DFT results

Measurements on ZrSiO4 (body-centred tetragonal, I41/amd) find a band gap of 6.5 eV (approximate experimental value). HSE06 gives reidite (ZrSiO4) (space group I4_1/a) a computed bandgap energy of 6.01 eV.

Experiment gives Ru2Si3 (P-4c2) a volume of 13.47 Å³/atom (diffraction). r2SCAN gives tetragonal Ru2Si3 a V/N of 13.7 Å³/atom.

r2SCAN predicts that Al8Fe4Ca (space group I4/mmm) has a bulk modulus K of 102 GPa.

r2SCAN gives the (111) surface of HfMoAl6 (space group P4/mmm) a surface energy per unit area of 1.67 J/m^2.

r2SCAN gives Zn2TlSb2 (space group I4cm) (element: Sb) a range of ¹²¹Sb isomer shifts across sites of 0.00 mm/s and a ¹²¹Sb quadrupole coupling constant of 3.68 mm/s.

HSE06 predicts that Cd2SnSiN4 (space group Pmn21) has a HSE06 BTE lattice thermal conductivity κL in the best-conducting direction at 300 K of 25.01 W m⁻¹ K⁻¹.

r2SCAN+rVV10 predicts that the (211) surface plane of HgRb2AsI6 (space group Fm-3m) has a vacuum work function of 5.07 eV.

r2SCAN predicts that Cd4ZnO5 (space group R3m) has a κL along a at 300 K (BTE, r2SCAN) of 7.21 W m⁻¹ K⁻¹, a b-axis κl at T = 300 K obtained by solving the BTE with the r²SCAN functional of 7.21 W m⁻¹ K⁻¹, a c-axis κ_lat at 300 K from first-principles Boltzmann transport (r²SCAN) of 4.43 W m⁻¹ K⁻¹, a phonon mean free path at 50% cumulative lattice thermal conductivity at 300 K (BTE, r2SCAN) of 18.0 nm, a mean κ_lat at 300 K with no phonon–isotope scattering (r2SCAN phonon BTE) of 6.41 W m⁻¹ K⁻¹ and a 4ph scattering rate Γ_4ph normalised by the total rate for heat-carrying modes at 300 K (BTE with r2SCAN force constants) of 21.8 %.

the Boltzmann equation for a metal (on r2SCAN's electron-phonon coupling, with PBEsol's spin-orbit correction) gives TlTi3N (space group Cmcm) a conduction-electron mean free path at 300 K calculated with r2SCAN plus any correction for spin-orbit interaction of 3.4 nm, a phonon contribution to the electrical resistivity at 300 K at the r2SCAN level, with any spin-orbit coupling (SOC) correction included of 49.42 μΩ-cm, a ρ(300 K) for 8 nm × 8 nm wire (r2SCAN, SOC-corrected where applicable) of 31.4 μΩ-cm, a τ_Drude (300 K, r2SCAN, SOC-corrected where applicable) of 10.6 fs, a maximum-to-minimum directional resistivity ratio of 4.49 and a ρph(300 K) along the most conductive axis of 25.59 μΩ-cm.

Boltzmann equation in r2SCAN gives SnAgF6 (space group P-1) (remark: without scattering by spins) a κL anisotropy (max/min) at 300 K from the r²SCAN phonon BTE of 2.22, a 300 K lattice thermal conductivity (LTC) in the lowest-κ direction from r2SCAN Boltzmann transport calculations of 1.58 W m⁻¹ K⁻¹ and a r2SCAN direction-averaged lattice thermal conductivity κL at 300 K of 2.64 W m⁻¹ K⁻¹.

r2SCAN predicts that the (01-14) surface plane of GaCu2Sc3 (space group P-3m1) has a surface energy per unit area of 1.40 J/m^2.

the Boltzmann equation for a metal (r2SCAN, scaled by Ziman's formula, with PBEsol's spin-orbit correction) predicts that PbTl (space group R-3m) has a Ziman resistivity ρe-ph at T = 77 K (r²SCAN plus SOC correction, if any) of 9.36 μΩ-cm.